Simulation summary

Task: estimate the HSEsol result for β-TaNO (P21/c).
Answer: theoretical lowest direct bandgap 3.261 eV
Experiment gives it a smallest direct gap of 2.67 eV (powder, optical).

Q: What does spline MEAM (force field) give for open-framework Si (Si24) (Cmcm) (-2.25% biaxial strain in the (001) plane)?
A: The frequency of the lowest Γ-point optical mode (negative values denote imaginary frequencies) is 60.41 cm-1.

Task: estimate the r2SCAN meta-GGA result for Cd2SeTe (R-3m).
Answer: formation energy -0.50 eV per atom

Task: estimate the DFT (PBE) result for Sr2RuSnO6 (I4/m) (remark: not the ground state).
Answer: cell length a 5.676 Å, lattice constant c 8.195 Å, volumetric mass density 6.177 g cm⁻³, mean nearest-neighbor separation 2.132 Å, shortest O–X distance (X in the first shell) 1.985 Å and maximum first-shell bond length around oxygen 2.113 Å

Q: What does DFT-LDA give for cubic PbVO3 (Pm-3m) (remark: doubtful: a missing or small moment may come from starting with too little spin, or none)?
A: The density of states within about 0.2 eV of the Fermi energy is 0.374 states/eV per atom and the highest spin magnetic moment among all atomic sites is 0.000 μB.

Task: estimate the PET-MAD-S 1.6 (machine-learned potential) result for CdZn5O6 (Cm) (+2.4% biaxial strain in the (100) plane).
Answer: strain energy 7.387 meV atom⁻¹ and average in-plane stress (tensile positive) 3.982 GPa

Q: What does DFT (PBEsol) give for a freestanding sheet of ZrTiTe4 (biaxial in-plane strain ε = -0.75%)?
A: The density of states within about 0.2 eV of the Fermi energy is 0.438 states/eV per atom, the strain energy is 1.164 meV atom⁻¹ and the mean in-plane stress (σxx + σyy)/2 (negative in compression) is -0.394 N/m.

Task: estimate the DFT (PBE) result for CuPt (Pm-3m).
Answer: volumetric mass density 15.55 g cm⁻³, mean nearest-neighbor separation 2.618 Å, cell length a 3.023 Å and shortest interatomic distance involving Pt 2.618 Å
In the lab, CuPt (rhombohedral mineral, R-3m) shows a density of 15.63 g/cm³ (calculated from X-ray cell).